Simulation summary

At the PW91 level, monoclinic K₆Si₂O₇ (P2₁/c) (+2.4% uniaxial strain along [010]) shows a calculated band gap E_g of 3.75 eV.
At the PBEsol level, rhombohedral MgGeN₂ (R3m) (+1.5% biaxial strain in the (0001) plane, other dimensions held) shows a lowest zone-centre optic mode frequency (negative when imaginary) of 155.5 cm⁻¹.
At the PBE level, rhombohedral LiGaS₂ (R3̄m) shows a lowest zone-centre optic mode frequency (negative when imaginary) of 131.8 cm⁻¹.
According to optB88-vdW, rhombohedral Zn₇S₄Se₃ (R3m) has an E_form of -0.85 eV/atom.
According to HSE06@PBE, orthorhombic KAlHf₂S₅O (Amm2) has a calculated minimum direct energy gap of 2.330 eV.
According to PBEsol, GeBi2Te4 (I-4m2) has a lattice parameter along the a axis of 6.126 angstrom, a c lattice constant of 12.03 angstrom, a theoretical density of 7.365 g/cm³ and a mean nearest-neighbour (NN) spacing of 2.997 angstrom. As measured, GeBi2Te4 (trigonal, R-3m) has a density of 7.512 g/cm³ (calculated from X-ray cell).
At the r2SCAN level, MnP-type IrSi (Pnma) shows a maximum distance from Si to its first-shell neighbors of 2.709 angstrom.
According to PET-MAD-S 1.6 (machine-learned potential), rutile WO₂ (P4₂/mnm) has a volume per atom of 11.0 A^3/atom. Measurements on WO2 (P21/c) find a volume of 11.09 Å³/atom (diffraction).
According to PET-OMAD-S (machine-learned potential), beta′-AgZn (+1% biaxial strain in the (001) plane) has a volume per atom of 15.1 A^3/atom. When unstrained AgZn (Pm-3m) is measured, the volume is 15.72 Å³/atom (diffraction).
At the LDA level, Mn2Ni4ZnGe (C2/m) (+2.4% uniaxial strain along [001], other dimensions held) shows a net spin moment of 1.03 μB per atom.
At the GLLB-SC level, hexagonal Y₂O₃ (P3̄m1) shows a calculated minimum direct energy gap of 7.570 eV. In experiments on Y2O3 (cubic, Ia-3), the band gap is 5.6 eV.
According to r2SCAN, orthorhombic CaHf₂O₅ (Cmcm) (+1.5% biaxial strain in the (001) plane, other dimensions held) has an energy relative to the unstrained structure of 7.185 meV/atom and a direction-averaged in-plane stress σ_ip (positive for tension) of 5.542 GPa.
At the PBE level, trigonal IrFe₂Ni (P3m1) shows a net spin moment of 1.25 μB per atom.
According to revTPSS, trigonal FeCoPd (P3m1) has a net spin moment of 1.60 μB per atom.
According to PET-MAD-S 1.6 (machine-learned potential), wurtzite LiCl (+3% shear strain between [0001] and [11-20]) has a lowest zone-centre optic mode frequency (negative when imaginary) of 67.77 cm⁻¹.
At the r2SCAN level, MnCo (P-6m2) (+1.5% uniaxial strain along [0001]) shows a lattice parameter along the a axis of 2.433 angstrom, a c lattice constant of 3.974 angstrom, a theoretical density of 9.282 g/cm³, a mean nearest-neighbour (NN) spacing of 2.433 angstrom, a min. Mn–1NN distance of 2.433 angstrom and a maximum distance from Mn to its first-shell neighbors of 2.433 angstrom.
According to PBE+D4, trigonal Cu₂AlGaO₄ (P312) (remark: doubtful: it includes the strain energy of another functional's geometry) has an E_form of -1.72 eV/atom.
According to PBEsol, hexagonal TiO₂ (P6₄22) has a lattice parameter along the a axis of 5.708 angstrom, a c lattice constant of 6.271 angstrom, a theoretical density of 2.248 g/cm³, a mean nearest-neighbour (NN) spacing of 1.807 angstrom, a min. O–1NN distance of 1.807 angstrom and a maximum distance from O to its first-shell neighbors of 1.807 angstrom. In experiments on TiO2 (tetragonal), the density is 4.25 g/cm³ (theoretical (fully dense)).
At the PBEsol level, orthorhombic PdNiGe₂ (Pmn2₁) (-1% uniaxial strain along [001]) shows a maximum distance from Pd to its first-shell neighbors of 2.912 angstrom and a mean lateral strain ε_lat of 0.344 %.
At the MACE-MPA-0 (machine-learned potential) level, orthorhombic PtCo₃Si₄ (Amm2) (+1.12% shear strain between [100] and [001]) shows an energy relative to the unstrained structure of 0.406 meV/atom and a shear stress σ_s of 0.969 GPa.
According to RPBE, monoclinic Pt₄Ni₄Ge₃Si₅ (Pm) (remark: doubtful: it includes the strain energy of another functional's geometry) has an E_form of -0.46 eV/atom.
According to MACE-MPA-0 (machine-learned potential), monoclinic Ru₂Co₂NiSi₁₀ (Cm) (remark: without LO-TO splitting) has a highest Γ-point phonon frequency of 427 cm⁻¹.
At the PET-OMat-S (machine-learned potential) level, trigonal Sc₂AlN₃ (P3̄m1) shows a Voigt–Reuss–Hill shear modulus of 136.5 GPa, a VRH-averaged elastic modulus E of 336.1 GPa, a stiffness matrix element C11 of 407.8 GPa, a stiffness matrix element C12 of 119.6 GPa, a stiffness matrix element C13 of 92.85 GPa and a stiffness matrix element C33 of 449.4 GPa.
According to PBE, In2PSb (P3m1) (P3m1 order with 38% unlike pairs) has a calculated band gap E_g of 0.00 eV.